Calculated properties

Q: What does DFT (r2SCAN) give for orthorhombic AsCa2ClMg2Se2 (Imm2)?
A: The a-axis length is 5.599 angstrom, the b lattice parameter is 5.793 angstrom, the cell length c is 11.64 angstrom, the density is 3.492 g/cc and the average distance from each atom to its closest neighbor is 2.732 angstrom.

Q: What does hybrid DFT (HSE06) give for monoclinic AgInO8Se2 (C2/m)?
A: The a-axis length is 8.635 angstrom, the b lattice parameter is 5.601 angstrom, the cell length c is 7.755 angstrom, the density is 4.509 g/cc, the average distance from each atom to its closest neighbor is 1.728 angstrom and the lattice angle β of the conventional cell is 87.23 degrees.

Task: estimate the r²SCAN+D3(BJ) result for triclinic ordered WS1.5Te0.5 (P1).
Answer: a-axis length 3.258 angstrom, b lattice parameter 5.607 angstrom, cell length c 6.810 angstrom, density 8.201 g/cc, average distance from each atom to its closest neighbor 2.454 angstrom and mean nearest-neighbour (NN) distance of sulfur for a coordination number of 3 2.411 angstrom

Q: What does hybrid DFT (HSE06) give for monoclinic ordered CdS0.8Se0.2 (Cm) (+1.5% uniaxial strain along [010])?
A: The a-axis length is 13.90 angstrom, the b lattice parameter is 4.261 angstrom, the cell length c is 10.25 angstrom, the density is 4.865 g/cc, the average distance from each atom to its closest neighbor is 2.560 angstrom and the distance from sulfur to the closest atom in its first coordination shell is 2.548 angstrom.

Task: estimate the DFT (r2SCAN) result for orthorhombic IrRhVZn (Imm2).
Answer: a-axis length 3.991 angstrom, b lattice parameter 3.993 angstrom, cell length c 6.766 angstrom, density 12.68 g/cc, average distance from each atom to its closest neighbor 2.616 angstrom and mean nearest-neighbour (NN) distance of vanadium for a coordination number of 12 2.685 angstrom

Task: estimate the r²SCAN+D3(BJ) result for trigonal Ga6SSe5 (P3m1) (+1.6% uniaxial strain along [1-100]).
Answer: a-axis length 3.769 angstrom, cell length c 23.86 angstrom, density 4.830 g/cc, average distance from each atom to its closest neighbor 2.430 angstrom, distance from gallium to the closest atom in its first coordination shell 2.374 angstrom and largest Ga–ligand distance in the first coordination shell 2.463 angstrom

Task: estimate the DFT (r2SCAN) result for cubic C4CuGaN4 (P-43m) (-0.75% uniaxial strain along [111]).
Answer: a-axis length 5.809 angstrom, density 2.011 g/cc, average distance from each atom to its closest neighbor 1.311 angstrom, distance from copper to the closest atom in its first coordination shell 1.925 angstrom, largest Cu–ligand distance in the first coordination shell 1.927 angstrom and average strain perpendicular to the loading direction 0.331 %
When unstrained C4CuGaN4 (P-43m) is measured, a = 5.729 Å (X-ray powder diffraction).

Q: What does DFT (r2SCAN) give for MgBeCd4Se2Te4 (C2) (-1% uniaxial strain along [010])?
A: The a-axis length is 6.271 angstrom, the b lattice parameter is 18.39 angstrom, the cell length c is 6.280 angstrom, the density is 5.280 g/cc, the average distance from each atom to its closest neighbor is 2.595 angstrom and the distance from cadmium to the closest atom in its first coordination shell is 2.678 angstrom.

Task: estimate the DFT (r2SCAN) result for tetragonal CaO4S (I41/amd).
Answer: a-axis length 6.988 angstrom, cell length c 6.074 angstrom, density 3.048 g/cc and average distance from each atom to its closest neighbor 1.630 angstrom
In the lab, CaO4S (CaO4S II (anhydrite), Cmcm) shows a density of 2.96 g/cm³.

Q: What does r²SCAN+D3(BJ) give for trigonal NbS3Se3Sn2 (P3m1) (at 2 GPa)?
A: The a-axis length is 3.618 angstrom, the cell length c is 17.52 angstrom, the density is 5.549 g/cc, the average distance from each atom to its closest neighbor is 2.584 angstrom and the mean distance between the niobium site and the 6 closest atoms is 2.569 angstrom.

Q: What does DFT (r2SCAN) give for monoclinic GaIn3P2Sb2 (C2) (+2% biaxial strain in the (100) plane)?
A: The a-axis length is 13.37 angstrom, the b lattice parameter is 6.255 angstrom, the cell length c is 6.243 angstrom, the density is 5.149 g/cc, the average distance from each atom to its closest neighbor is 2.544 angstrom and the distance from gallium to the closest atom in its first coordination shell is 2.406 angstrom.

Task: estimate the DFT (r2SCAN) result for rhombohedral As2Ga3In2Sb3 (R3m).
Answer: a-axis length 4.331 angstrom, cell length c 53.21 angstrom, density 5.498 g/cc and average distance from each atom to its closest neighbor 2.602 angstrom

Q: What does DFT (r2SCAN) give for tetragonal TeZr (P4/nmm)?
A: The a-axis length is 3.794 angstrom, the cell length c is 7.317 angstrom, the density is 6.901 g/cc, the average distance from each atom to its closest neighbor is 2.956 angstrom and the mean nearest-neighbour (NN) distance of tellurium for a coordination number of 6 is 3.110 angstrom.

Q: What does hybrid DFT (HSE06) give for ScSbNi2O6 (R3) (-1.5% biaxial strain in the (11-20) plane) (remark: not the ground state)?
A: The a-axis length is 5.126 angstrom, the cell length c is 13.82 angstrom, the density is 5.939 g/cc, the average distance from each atom to its closest neighbor is 1.991 angstrom, the distance from nickel to the closest atom in its first coordination shell is 2.018 angstrom and the largest Ni–ligand distance in the first coordination shell is 2.143 angstrom.
When unstrained ScSbNi2O6 (R3) is measured, a = 5.164, c = 14.001 Å (100 K, neutron powder diffraction).

Q: What does DFT (r2SCAN) give for hexagonal B6MgNb2 (P6/mmm)?
A: The a-axis length is 5.330 angstrom, the cell length c is 3.357 angstrom, the density is 5.528 g/cc and the average distance from each atom to its closest neighbor is 1.995 angstrom.

Task: estimate the r²SCAN+D3(BJ) result for rhombohedral STeW (R3m) (-1% biaxial strain in the (0001) plane).
Answer: a-axis length 3.314 angstrom, cell length c 19.95 angstrom, density 9.023 g/cc, average distance from each atom to its closest neighbor 2.515 angstrom, distance from sulfur to the closest atom in its first coordination shell 2.420 angstrom and largest S–ligand distance in the first coordination shell 2.420 angstrom

Task: estimate the DFT (r2SCAN) result for orthorhombic AsZn (at 12 GPa).
Answer: a-axis length 5.431 angstrom, b lattice parameter 6.990 angstrom, cell length c 7.230 angstrom, density 6.791 g/cc, average distance from each atom to its closest neighbor 2.370 angstrom and distance from arsenic to the closest atom in its first coordination shell 2.370 angstrom
Experimentally, AsZn (Pbca) has a = 5.673, b = 7.275, c = 7.557 Å (300 K, diffraction, on the paper's own axes).

Q: What does DFT (r2SCAN) give for Ru (-1.5% uniaxial strain along [11-20])?
A: The a-axis length is 2.699 angstrom, the cell length c is 4.282 angstrom, the density is 12.55 g/cc, the average distance from each atom to its closest neighbor is 2.641 angstrom, the distance from ruthenium to the closest atom in its first coordination shell is 2.641 angstrom and the largest Ru–ligand distance in the first coordination shell is 2.699 angstrom.
When unstrained Ru (cph, P63/mmc) is measured, the density is 12.45 g/cm³ (293 K). When unstrained Ru (hcp, P63/mmc) is measured, a = 2.704, c = 4.282 Å (298 K).

Task: estimate the DFT (r2SCAN) result for PdSb2 (Pnnm).
Answer: a-axis length 5.357 angstrom, b lattice parameter 6.580 angstrom, cell length c 4.073 angstrom, density 8.094 g/cc, average distance from each atom to its closest neighbor 2.662 angstrom and distance from antimony to the closest atom in its first coordination shell 2.662 angstrom
In experiments on PdSb2 (pyrite, Pa-3), the density is 8.625 g/cm³ (298 K).

Q: What does DFT (r2SCAN) give for TaSiGe (P3212)?
A: The a-axis length is 4.875 angstrom, the cell length c is 6.649 angstrom, the density is 10.26 g/cc and the average distance from each atom to its closest neighbor is 2.612 angstrom.

Task: estimate the DFT (r2SCAN) result for Y2Ge2O7 (C2/m).
Answer: a-axis length 7.004 angstrom, b lattice parameter 9.138 angstrom, cell length c 4.956 angstrom, density 4.659 g/cc, average distance from each atom to its closest neighbor 1.838 angstrom and lattice angle β of the conventional cell 102.1 degrees

Q: What does DFT (r2SCAN) give for trigonal CCrTa (P3m1) (-0.75% biaxial strain in the (11-20) plane)?
A: The a-axis length is 2.987 angstrom, the cell length c is 4.500 angstrom, the density is 11.63 g/cc, the average distance from each atom to its closest neighbor is 2.031 angstrom, the distance from chromium to the closest atom in its first coordination shell is 1.970 angstrom and the largest Cr–ligand distance in the first coordination shell is 1.985 angstrom.

Q: What does DFT (r2SCAN) give for rhombohedral AuCNO (R-3) (at 4 GPa)?
A: The a-axis length is 15.62 angstrom, the cell length c is 5.334 angstrom, the density is 6.340 g/cc, the average distance from each atom to its closest neighbor is 1.405 angstrom and the mean distance between the gold site and the 2 closest atoms is 2.058 angstrom.

Q: What does DFT (r2SCAN) give for L12 MnPt3 (Pm-3m)?
A: The a-axis length is 3.909 angstrom, the density is 17.79 g/cc, the average distance from each atom to its closest neighbor is 2.764 angstrom, the distance from manganese to the closest atom in its first coordination shell is 2.764 angstrom and the largest Mn–ligand distance in the first coordination shell is 2.764 angstrom.
When it is measured, a = 3.9 Å (diffraction).

Q: What does hybrid DFT (HSE06) give for rhombohedral Al2N5Sc2Y (R3m)?
A: The a-axis length is 3.118 angstrom, the cell length c is 38.09 angstrom, the density is 4.705 g/cc, the average distance from each atom to its closest neighbor is 2.181 angstrom, the distance from aluminum to the closest atom in its first coordination shell is 2.113 angstrom and the largest Al–ligand distance in the first coordination shell is 2.139 angstrom.

Q: What does DFT (r2SCAN) give for trigonal MgS3Zn2 (P3m1)?
A: The a-axis length is 3.868 angstrom, the cell length c is 9.505 angstrom, the density is 3.389 g/cc, the average distance from each atom to its closest neighbor is 2.348 angstrom, the distance from magnesium to the closest atom in its first coordination shell is 2.399 angstrom and the largest Mg–ligand distance in the first coordination shell is 2.449 angstrom.

Q: What does DFT (r2SCAN) give for tetragonal ordered CdS0.75Te0.25 (P-4m2)?
A: The a-axis length is 4.299 angstrom, the cell length c is 11.96 angstrom, the density is 5.062 g/cc and the average distance from each atom to its closest neighbor is 2.592 angstrom.

Task: estimate the DFT (r2SCAN) result for tetragonal Nb2Pd (I4/mcm) (-0.8% biaxial strain in the (001) plane).
Answer: a-axis length 6.322 angstrom, cell length c 5.183 angstrom, density 9.371 g/cc, average distance from each atom to its closest neighbor 2.648 angstrom, distance from palladium to the closest atom in its first coordination shell 2.591 angstrom and largest Pd–ligand distance in the first coordination shell 2.735 angstrom

Task: estimate the DFT (r2SCAN) result for monoclinic H2Rb2Te (C2/c) (+1.6% biaxial strain in the (100) plane).
Answer: a-axis length 10.46 angstrom, b lattice parameter 6.106 angstrom, cell length c 10.63 angstrom, density 3.165 g/cc, average distance from each atom to its closest neighbor 2.418 angstrom and largest Rb–ligand distance in the first coordination shell 4.449 angstrom

Q: What does DFT (r2SCAN) give for orthorhombic CdTe (Cmc21)?
A: The a-axis length is 4.634 angstrom, the b lattice parameter is 8.020 angstrom, the cell length c is 7.597 angstrom, the density is 5.647 g/cc, the average distance from each atom to its closest neighbor is 2.839 angstrom and the mean nearest-neighbour (NN) distance of cadmium for a coordination number of 4 is 2.841 angstrom.
Experimentally, CdTe (F-43m) has a density of 5.86 g/cm³ (300 K).

Task: estimate the DFT (PBEsol) result for Sc3CoNi2 (P4/mmm).
Answer: a-axis length 3.105 angstrom, cell length c 9.335 angstrom, density 5.743 g/cc, average distance from each atom to its closest neighbor 2.682 angstrom and mean nearest-neighbour (NN) distance of nickel for a coordination number of 8 2.699 angstrom

Task: estimate the DFT (r2SCAN) result for baddeleyite-type NbNO (P21/c) (+0.5% biaxial strain in the (010) plane).
Answer: a-axis length 5.007 angstrom, b lattice parameter 5.023 angstrom, cell length c 5.222 angstrom, density 6.307 g/cc, average distance from each atom to its closest neighbor 2.006 angstrom and distance from nitrogen to the closest atom in its first coordination shell 2.045 angstrom
As measured, NbNO (P21/c) has a = 4.97, b = 5.033, c = 5.193 Å (298 K, X-ray diffraction, on the paper's own axes).